compound  symmetry  case  theory  result  lab value
PbZr2O2  I4/mmm  (103) surface  BEEF-vdW, on RPBE's structures  adsorption energy of H by BEEF-vdW -0.26 eV  -
LiAuI4  P21/c  -  r²SCAN+rVV10  net moment 0.00 μB/atom  -
BePt₃₂  Pm3̄m  ISPIN = 1  r²SCAN  volume 15.2 Å³/atom  -
ordered Mg₀.₈Zn₀.₂O  C2/m  -  a hybrid's calculation of manganese's light (HSE06 ΔSCF on r²SCAN+U's structure, scaled to measurement)  energy of Mn²⁺'s emission 1.665 eV  -
tetragonal InTe  -  -  r²SCAN+rVV10  net moment 0.00 μB/atom  -
CoFe₉Mn₃  P1  (041̄) surface plane  r²SCAN  surface energy 2.35 J/m2  -
6H-SiC  P63mc  Cr on Si's site  the study of a defect (r²SCAN, along one configuration coordinate)  width of the defect's emission band at half its height, at 300 K 0.45 eV; defect's Huang-Rhys factor 3.9  -
UCl4F  I4/m  (100) surface  r²SCAN+rVV10  surface energy 0.11 J/m2  -
Al₄CdO₇  C2/c  -  a calculation of effective masses (r²SCAN on HSE06's structure, without spin-orbit coupling)  distance from the electrons' edge to the other spin's 0.00 eV; electrons' distance to the next band at their edge 2.54 eV; holes' least distance to the next band, among the states near their edge 0.30 eV; hole mass in the lightest direction 0.74 mₑ; distance from the holes' edge to the other spin's 0.00 eV; holes' distance to the next band at their edge 0.43 eV  -
Sm₂C₃N₆  R3̄c  (011̄2) surface plane  r²SCAN+rVV10  surface energy 0.59 J/m2  -
NiLaBN  P4/nmm  (001) surface plane, ISPIN = 1  r²SCAN  surface energy 0.97 J/m2  -
Co₃Fe₂Mn  P3̄m1  (101̄2) surface plane, slab: large  r²SCAN  adsorption energy of H2O by r2SCAN -0.59 eV; adsorption energy of NH3 by r2SCAN -0.91 eV; adsorption energy of H2O less that of NH3 by r2SCAN 0.32 eV  -
Ca8Ta11PO38  P2  -  r²SCANh  calculated band gap with spin-orbit coupling 4.09 eV; density 6.34 g/cm³; energy above competing phases 162 meV/atom  -
W₂BaO₆  C2/m  -  r²SCAN  shear modulus 43 GPa; Young's modulus 114 GPa  -
Bi₂CaTe₄  R3̄m  -  r²SCAN  shear modulus 14 GPa; Young's modulus 34 GPa  -
CuLi₂As  P6₃/mmc  (0001) surface plane  RPBE  adsorption energy of whole N2 in RPBE -0.16 eV  -
rhombohedral Bi₂Te₃  -  -  HSE06  calculated least direct gap 1.04 eV; calculated band gap with spin-orbit coupling 0.00 eV  smallest direct gap = 0.18 eV, band gap = 0.13 eV (trigonal)
Mg2Ga2Se5  P-3m1  -  r²SCAN+rVV10  bulk modulus 40 GPa  -
EuBaO₂  R3̄m  -  r²SCAN  density 7.29 g/cm³; energy above competing phases 22 meV/atom; cohesive energy 5.35 eV/atom; states at Fermi level 0.67 per eV per atom  -
Ni₃Fe₅  Cmmm  -  r²SCAN  elongation of the equilibrium shape 1.01; flatness of the equilibrium shape 1.01; share of the equilibrium shape on its main form of face 36 %; mean surface energy of the equilibrium shape 2.44 J/m²; formation energy of a 5 nm particle 0.169 eV per atom; sphericity of the equilibrium shape 0.96  -
Pd2Pt  P-3m1  (01-12) surface  r²SCAN  surface energy 1.78 J/m2  -
Li4Hf3S8  R-3m  -  r²SCAN+rVV10  energy of formation -1.73 eV/atom  -
La2NiSb2  P63/mmc  -  GGA-PBEsol  net moment 0.00 μB/atom  -
Ru₁₉La₅As₁₂  P6̄2m  -  r²SCAN  volume 16.8 Å³/atom  -
In₂Bi₂Se₅  P3̄m1  (011̄3) surface plane  r²SCAN+rVV10  surface energy 0.60 J/m2  -
Ca2MgTeO6  P21/c  -  r²SCAN+rVV10  volume 11.6 Å³/atom  -
HfZnN₂  Pna2₁  -  G0W0 with spin-orbit coupling  calculated band gap 3.71 eV  -
Nb2AlC MAX phase  P63/mmc  neutral Al vacancy, Al-rich  GGA-PBEsol  defect formation energy 3.26 eV  -
Ta2Si  Fddd  -  r²SCAN  energy of formation -0.60 eV/atom  Ta2Si (tetragonal, I4/mcm): formation enthalpy = -125.6 kJ/mol, or -0.4339 eV/atom
Ga₃CuTa₂  P6₃/mmc  (213̄0) surface plane  GGA-PBEsol  work function 4.37 eV  -
RuTi₃  Immm  -  LDA  density 6.90 g/cm³; energy above competing phases 1 meV/atom; states at Fermi level 1.09 per eV per atom  -
Ca3Al2O6  R-3m  -  r²SCAN+rVV10  mean electron mass 0.46 m_e  -